Calculated properties

Within PBEsol, orthorhombic AgCuO (space group #67) is found to have a cell parameter a of 5.931 Å, a D_calc of 7.088 g/cm^3, an avg. NN distance rNN of 1.907 Å, a shortest Cu–neighbor distance in the first coordination shell of 1.810 Å and a largest Cu–ligand distance in the first coordination shell of 1.810 Å. rhombohedral RuNi (space group #166) was studied in WC, where its calculated band gap equals 0.00 eV. Within PBEsol, trigonal Mo6O (space group #162) is found to have a volume per atom of 14.1 A^3/atom. Within PBEsol, trigonal PdNi6Cu2Sn3 (space group #164) (-1.5% biaxial strain in the (0001) plane) is found to have a cell parameter a of 4.128 Å, a lattice parameter c of 10.44 Å, a D_calc of 10.15 g/cm^3, an avg. NN distance rNN of 2.510 Å, a shortest Cu–neighbor distance in the first coordination shell of 2.502 Å and a largest Cu–ligand distance in the first coordination shell of 2.599 Å. hexagonal Ge3Hf3N8 (space group #174) was studied in PET-OMat-S (machine-learned potential) (remark: without LO-TO splitting), where its highest-frequency Γ mode without LO–TO splitting equals 835 1/cm. Within rigid-ion Morse (force field), monoclinic MgZnSi2O6 (space group #8) is found to have a volume per atom of 10.1 A^3/atom. monoclinic InGa2AsBi2 (space group #8) (on the lattice of InAl2AsBi2) was studied in r2SCAN, where its avg. NN distance rNN equals 2.600 Å and its mean bond length between the Ga site and its 4 nearest neighbours equals 2.659 Å. monoclinic TiNbO4 (space group #4) was studied in r2SCAN, where its net magnetic moment μ equals 0.17 Bohr magnetons per atom. trigonal LaYS3 (space group #156) (+1% uniaxial strain along [11-20]) was studied in LDA, where its volume per atom equals 23.5 A^3/atom. Within PBE, orthorhombic ordered Ge0.375Si0.625 (space group #35) (at 4 GPa) (remark: without LO-TO splitting) is found to have a highest-frequency Γ mode without LO–TO splitting of 499 1/cm. NbSi3C4 (space group P3m1) was studied in MACE-MPA-0 (machine-learned potential), where its Hill-averaged shear modulus GH equals 94.48 GPa, its aggregate Young's modulus Y (VRH) equals 243.2 GPa, its elastic stiffness constant C11 equals 338.8 GPa, its elastic stiffness constant C12 equals 124.9 GPa, its elastic stiffness constant C13 equals 111.7 GPa and its elastic stiffness constant C33 equals 337.3 GPa. Within PBEsol, Ni3TeO6 (space group R3) (+1% biaxial strain in the (0001) plane) is found to have a cell parameter a of 5.119 Å, a lattice parameter c of 13.60 Å, a D_calc of 6.452 g/cm^3, an avg. NN distance rNN of 1.996 Å, a shortest Ni–neighbor distance in the first coordination shell of 2.005 Å and a largest Ni–ligand distance in the first coordination shell of 2.127 Å. As measured, unstrained Ni3TeO6 (R3) has a = 5.106, c = 13.762 Å (295 K, X-ray powder diffraction). A freestanding sheet of V2MoReS8 was studied in r2SCAN, where its calculated band gap equals 0.00 eV. Within PET-OMat-S (machine-learned potential), rhombohedral TiSiC2 (space group #160) (remark: without LO-TO splitting) is found to have a highest-frequency Γ mode without LO–TO splitting of 733 1/cm. LiZrNbAg (space group Pmm2) (+2% biaxial strain in the (100) plane) was studied in PBE, where its DOS near EF (about ±0.2 eV) equals 1.008 states/eV per atom and its average in-plane stress (tensile positive) equals 2.661 GPa. A freestanding sheet of CdSn3O4 (-1% uniaxial strain in its plane, at right angles to a shortest lattice vector) was studied in HSE06@PBE (remark: doubtful), where its E_vac − E_CBM equals 2.53 eV. PdS2 (space group Pa-3) (on the lattice of PdSe2) was studied in rVV10, where its avg. NN distance rNN equals 2.288 Å and its mean bond length between the S site and its 4 nearest neighbours equals 2.548 Å. A sheet of WPCl (+1% biaxial strain in its plane) was studied in PET-OMAD-S (machine-learned potential), where its strain energy per atom equals 2.170 meV atom⁻¹ and its average in-plane stress (tensile positive) equals 1.205 N/m. AlTaO4 (space group P-4m2) was studied in HSE06@PBE, where its calculated smallest direct gap equals 4.966 eV. orthorhombic LaTaO4 (space group #65) was studied in SevenNet-0 (machine-learned potential), where its volume per atom equals 15.1 A^3/atom. In the lab, LaTaO4 (Cmc21) shows a volume of 13.61 Å³/atom (diffraction). Within r2SCAN, monoclinic HfSiO4 (space group #3) (remark: without LO-TO splitting) is found to have a highest-frequency Γ mode without LO–TO splitting of 1095 1/cm. Experimentally, HfSiO4 (I41/amd) has a highest zone-centre phonon of 1022 cm⁻¹ (powder, Raman spectroscopy). tetragonal Na2PdH4 (space group #139) was studied in HSE06@PBE, where its calculated band gap equals 3.45 eV. Within GW (G0W0 from PBEsol), tetragonal InGaAl2N4 (space group #111) (at 2.5 GPa) is found to have a calculated band gap of 2.80 eV. Within GFN1-xTB (tight binding), rhombohedral InGa3AlP5 (space group #160) (+2.25% biaxial strain in the (0001) plane) is found to have a volume per atom of 23.5 A^3/atom. Within optB88-vdW, tetragonal NbP (space group #109) (at 7.5 GPa) (remark: without LO-TO splitting) is found to have a highest-frequency Γ mode without LO–TO splitting of 401 1/cm. When NbP (I41md) at ambient pressure is measured, the highest zone-centre phonon is 391 cm⁻¹ (single crystal, Raman at room temperature). Within PBEsol, hexagonal Hf6ReGa2 (space group #189) is found to have a DOS near EF (about ±0.2 eV) of 1.011 states/eV per atom. Within PBEsol, fluorite-type Al2Cu (space group Fm-3m) (at 20 GPa) is found to have a cell parameter a of 5.460 Å, a D_calc of 4.795 g/cm^3, an avg. NN distance rNN of 2.364 Å, a shortest Cu–neighbor distance in the first coordination shell of 2.364 Å, a largest Cu–ligand distance in the first coordination shell of 2.364 Å and a volumetric strain of -13.14 %. As measured, Al2Cu (θ, I4/mcm) at ambient pressure has a density of 4.27 g/cm³. Within MACE-MPA-0 (machine-learned potential), ZnCd3Te4 (space group P-43m) is found to have a volume per atom of 34.9 A^3/atom. Within PBEsol+D3(BJ), cubic NaSb2 (space group #227) is found to have a bulk modulus B of 46 GPa. Ag3Bi2SbSe6 (space group P-3m1) (+3.6% shear strain between [1-100] and [0001]) was studied in PBE, where its strain energy per atom equals 1.924 meV atom⁻¹ and its shear stress τ equals 0.702 GPa. cubic CaZrO3 (space group #221) (on the lattice of SrZrO3) was studied in PBE, where its calculated band gap equals 3.26 eV. PbZnSeTe (space group P3m1) (on the lattice of PbCdSeTe) was studied in PBE (remark: doubtful), where its εs equals 14.4.